Computed values

- CdHg2Zn2S5 (R3m): HSE06 theoretical smallest direct gap 1.462 eV, hole mass (harmonic mean over directions) 0.337 m_e
- α-quartz SiO2, at 1.5 GPa: r2SCAN theoretical smallest direct gap 6.985 eV; vs measured: SiO2 (P42/mnm) at ambient pressure: optical gap = 8.75 eV (single crystal, 290 K, optical absorption threshold)
- InGa2P2As (I-4m2, #119), at 3 GPa: HSE06 theoretical smallest direct gap 1.853 eV
- CsRb2Ir3Te6 (Cm, #8): DD-r2SCANH theoretical smallest direct gap 1.789 eV
- SnSiS4 (I-4): HSE06 theoretical smallest direct gap 3.607 eV, hole mass (harmonic mean over directions) 0.944 m_e
- C40 CrSi2, at 5 GPa: HSE06 theoretical smallest direct gap 1.493 eV; vs measured: CrSi2 (P6222) at ambient pressure: smallest direct gap = 0.67 eV (optical absorption)
- MgTe (R3m, #160): LDA theoretical smallest direct gap 2.396 eV; vs measured: MgTe (F-43m): band gap = 3.5 eV (quoted in the Experimental column of Table 1)
- LiSb3O4Cl2 (Amm2), +3% biaxial strain in the (100) plane: r2SCAN+rVV10 theoretical smallest direct gap 2.920 eV
- BI3 (P63/m, #176), at 2 GPa: DD-RSH-CAM theoretical smallest direct gap 4.337 eV
- LaLuO3 (P-6m2, #187): PBE0 theoretical smallest direct gap 4.274 eV; vs measured: LaLuO3 (Pnma): optical gap = 5.6 eV (at an unstated temperature, on a single crystal)
- ZnCd2Se3 (P3m1, #156), -3% uniaxial strain along [0001], other dimensions held: TASK theoretical smallest direct gap 2.114 eV; vs measured: unstrained ZnCd2Se3 (alloy, P63mc): band gap = 1.99 eV (295 K, photoluminescence)
- CdPb2S3 (Immm, #71): HSE06 theoretical smallest direct gap 1.797 eV, hole mass (harmonic mean over directions) 0.293 m_e
- Cd4BeS4Se (R3m): HSE06 theoretical smallest direct gap 1.882 eV
- SrCaO2 (P4/mmm, #123): GW (G₀W₀@r2SCAN) theoretical smallest direct gap 5.521 eV
- YAuOSe (Cmme, #67): HSE06 theoretical smallest direct gap 1.260 eV
- Cs2RuO2Cl4 (I4/mmm): r2SCAN theoretical smallest direct gap 1.692 eV